compound, symmetry, system, theory, result, experiment
Nb2MoHf3N6, "P-3m1, No. 164", -, PBEsol, volume 10.8 Å3/atom, -
CdCl2-type CoCl2, -, "ε_[11-20] = -0.8%, uniaxial", LDA+U, highest spin magnetic moment among all atomic sites 2.690 μB, "unstrained CoCl2 (rhombohedral, R-3m): ordered moment = 3.1 μB (for Co, neutron diffraction)"
zinc blende BP, "F-43m, No. 216", -, PBEsol, volume 11.6 Å3/atom, volume = 11.77 Å³/atom (diffraction)
GeMoCSn, "P3m1, No. 156", -, SevenNet-l3i5 (machine-learned potential), elastic stiffness constant C11 115.9 GPa; elastic stiffness constant C12 78.53 GPa; elastic stiffness constant C13 68.68 GPa; elastic stiffness constant C33 152.4 GPa; elastic stiffness constant C44 -0.76 GPa, -